wolframite nickel tungstate; r2SCAN; bulk modulus: 175 GPa; shear modulus: 75 GPa; Young's modulus: 196 GPa; vs experimental value: bulk modulus = 137 GPa (monoclinic wolframite, powder, high-pressure synchrotron XRD)
Cu3Ru4O12 (space group Im-3), (211) surface; r2SCAN; surface energy: 1.51 J/m2
YPtCu(210) (space group Pnma, #62); r2SCAN; surface energy: 1.23 J/m2
Zr2Nb2C3 (space group R-3m); r2SCAN; volume: 13.5 Å³/atom
ScNi2Si3 (space group I4/mmm); r2SCAN; bulk modulus: 151 GPa
Ga4As3N (space group P-43m, #215); G0W0 from HSE06 with spin-orbit coupling; inversion energy by G0W0 (negative if inverted): 0.29 eV; margin of the class by G0W0: 0.29 eV
PbCu2TeS2 (space group Cmc2_1, #36); PBEsol; net moment: 0.00 μB/atom
Fe3CoGa (space group Cm); r2SCAN; bulk modulus: 164 GPa
DyZn (space group Cmcm, #63), nonmagnetic calculation; r2SCAN; volume: 23.0 Å³/atom
LiCaAlN2 (space group P21/c); AFQMC on cohesion (against r2SCAN); correction by AFQMC to the cohesive energy: -0.03 eV per atom
MnP-type PdSi (space group Pnma); r2SCAN; volume: 14.8 Å³/atom; vs experimental value: volume = 14.65 Å³/atom (diffraction)
SrZn2O3 (space group Immm, #71); derived from r2SCAN and from AFQMC on cohesion (with the RPA's size correction); cohesive energy by AFQMC per volume: 0.3436 eV/Å³
Rb2AlH5 (space group P4/mmm, #123); r2SCAN; energy of formation: -0.31 eV/atom
Y3Si (space group Pnma, #62); r2SCAN; theoretical band gap: 0.00 eV
HfTa3Si2 (space group Fmm2, #42); r2SCAN; density: 13.02 g/cm³; energy above competing phases: 34 meV/atom; cohesive energy: 7.24 eV/atom; states at Fermi level: 0.54 per eV per atom
In2GeI8 (space group C2/m), (010) surface; r2SCAN+rVV10; surface energy: 0.11 J/m2
Ho2CTe(10-11) (space group P6_3/mmc, #194); r2SCAN+rVV10; surface energy: 1.22 J/m2
PtTi3N2 (space group P6_3/mmc, #194); r2SCAN+DMFT at 600 K; magnetic ions' share of the states at the poorer edge of the gap by DMFT, taken as 0 if there is no gap or a wide band sets it: 0.00 %
MnPd4(310) (space group I4/m, #87); r2SCAN; work function: 4.76 eV
ilmenite-type zinc metastannate (space group R-3, #148); DD-r2SCANH with spin-orbit coupling; theoretical band gap: 4.36 eV; vs experimental value: band gap = 3.7 eV (powder, optical absorption)
LaFe9Si4 (space group I4/mcm), (101) surface; r2SCAN; surface energy: 2.00 J/m2
Na2MnGeS4(112) (space group I-4, #82); r2SCAN (remark: may be polar); surface energy: 0.56 J/m2
TiPd3Pt4 (space group I4/mmm, #139); a calculation of the electrons' pair interaction (RPA screening on LDA's bands, with Morel-Anderson retardation); Coulomb repulsion μ* for phonons of 25 meV: 0.21
ZnIn2SnP4 (space group I-4, #82); r2SCAN; volume: 24.1 Å³/atom
AgSbTe (space group C2/m, #12); r2SCAN+rVV10; density: 7.10 g/cm³; energy above competing phases: 50 meV/atom; cohesive energy: 2.85 eV/atom; states at Fermi level: 0.21 per eV per atom
Dy3NiSi2 (space group Pnma); PBEsol+DMFT at 600 K with a fixed double counting, paramagnetic (remark: 4f levels left out; 4f moments left out); paramagnet's gap by DMFT: 0.0 eV; mass enhancement by DMFT: 1.03; electronic heat capacity coefficient γ by DMFT, per formula unit: 11.3 mJ/(mol K²); instantaneous local moment by DMFT: 1.019 μB; lasting local moment by DMFT: 0.03 μB
NiTaO4 (space group I41md); r2SCAN+U; net moment: 0.17 μB/atom
rock-salt ZnO (space group Fm-3m); AFQMC on cohesion (with the RPA's size correction); cohesive energy by AFQMC: 3.74 eV per atom; share of the cohesive energy that comes from correlation: 44 %; vs experimental value: ZnO (P63mc): cohesive energy = 3.7735 eV per atom (enthalpy of atomisation at 298.15 K)
Ca5Si3 (space group I4/mcm, #140); r2SCAN; shear modulus: 31.4 GPa; Young's modulus: 76 GPa
TiWP2 (space group P-3m1); r2SCAN; volume: 14.7 Å³/atom
Sr3VO6 (space group Cm, #8); HSE06; net moment: 0.00 μB/atom
Ba4Ti3O10 (space group Fmm2); r2SCAN+rVV10; shear modulus: 60 GPa; Young's modulus: 153 GPa